Q: What does r2SCAN meta-GGA give for the (110) surface of epsilon-Ti2N (space group P42/mnm)?
A: The E_ads(H) from r2SCAN is -1.30 eV.

Task: estimate the r2SCAN0 result for YSr4Ba11O16 (space group #139).
Answer: magnetic moment per atom 0.00 μB/atom

Q: What does r2SCAN meta-GGA give for FeVTe2 (space group P21/c) (remark: the magnetic order is undecided)?
A: The site magnetic moment (max.) is 2.94 μB and the spontaneous magnetization is 0.00 T.

Task: estimate the r2SCAN meta-GGA result for a F interstitial defect (F_i) in D03 CoFe3 (remark: with a doubt in its output).
Answer: F binding energy (one added atom) -0.78 eV

Q: What does r2SCAN+rVV10 give for a neutral vacancy on the Te sublattice (V_Te) in AlBiTeCl4 (space group #82) (Te-rich limit)?
A: The E_form is 1.32 eV.

Task: estimate the r2SCAN meta-GGA result for Al4Bi2Se7 (space group #2) (nonmagnetic calculation).
Answer: density 4.73 g/cc and cohesive energy per atom 3.52 eV atom⁻¹

Task: estimate the r2SCAN meta-GGA result for GaZrGe (space group #63).
Answer: average volume per atom 18.2 Å^3/atom

Q: What does r2SCAN meta-GGA give for CuBiOSe(102) surface (space group #129)?
A: The surface energy γ is 0.46 J/m^2.

Task: estimate the HSE06 hybrid DFT result for BiYTe3 (space group #160).
Answer: computed energy band gap 1.32 eV

Task: estimate the r2SCAN meta-GGA result for Sn3Sr4O10(001) surface (space group #139).
Answer: valence band maximum below the vacuum level 4.70 eV

Task: estimate the HSE06+D3 result for InBiSe3 (space group #160).
Answer: computed minimum direct energy gap 1.12 eV, computed SOC-corrected band gap 0.50 eV, density 7.28 g/cc and energy above the convex hull of competing phases -4 meV per atom
Measurements on InBiSe3 (alloy, R-3m) find a band gap of 0.85 eV (film, optical).

Task: estimate the HSE06 hybrid DFT result for Fe4Nd2Ba2O11 (space group #65) (remark: 4f moments left out).
Answer: magnetic moment per atom 0.00 μB/atom

Task: estimate the r2SCANh result for Ti16Zn15PbO48 (space group #146).
Answer: computed SOC-corrected band gap 2.86 eV, density 5.47 g/cc and energy above the convex hull of competing phases 57 meV per atom

Task: estimate the r2SCAN meta-GGA result for AlGaAsP (space group #160).
Answer: density 3.90 g/cc, energy above the convex hull of competing phases 32 meV per atom and cohesive energy per atom 3.74 eV atom⁻¹

Task: estimate the r2SCAN+U result for Mn5Ca2Ba7O20 (space group #166).
Answer: site magnetic moment (max.) 2.56 μB, spontaneous magnetization 0.00 T and energy of the lowest non-ferromagnetic order relative to the ferromagnetic state -12 meV per magnetic atom

Q: What does HSE06 hybrid DFT give for double perovskite NiSr2TeO6 (space group #12)?
A: The computed energy band gap is 3.98 eV.
When it is measured, the band gap is 3.71 eV (powder, 298 K, diffuse reflectance).

Q: What does r2SCAN+rVV10 give for the (010) surface of Ca3Ni3Zn (space group Cmcm) (no spin)?
A: The work function is 2.47 eV.

Task: estimate the r2SCAN meta-GGA result for a H interstitial defect (H_i) in ZrMg4N4 (space group #2) (remark: may include the filling of a band).
Answer: H binding energy (one added atom) -0.86 eV

Task: estimate the r2SCAN meta-GGA result for Cu3Sn4 (space group C2/m).
Answer: bulk elastic modulus 80 GPa

Q: What does DD-r2SCANH with spin-orbit coupling give for calcite-type LuBO3?
A: The DD-r2SCANH minimum direct gap minus fundamental gap is 0.33 eV.

Q: What does HSE06+D3 give for ZrLi2I6 (space group #148)?
A: The formation energy per atom is -1.20 eV atom⁻¹.

Task: estimate the r2SCAN+U+rVV10 result for Ni2LiO4 (space group #74).
Answer: formation energy per atom -1.22 eV atom⁻¹

Q: What does r2SCAN meta-GGA give for příbramite (CuSbSe2) (space group Pnma)?
A: The formation energy per atom is -0.25 eV atom⁻¹.
When it is measured, the formation enthalpy is -98.5 kJ/mol (298 K, EMF).

Task: estimate the r2SCAN meta-GGA result for AgSn2Sb3 (space group Cc).
Answer: density 5.76 g/cc, energy above the convex hull of competing phases 45 meV per atom, cohesive energy per atom 2.81 eV atom⁻¹ and N(EF) 0.05 per eV per atom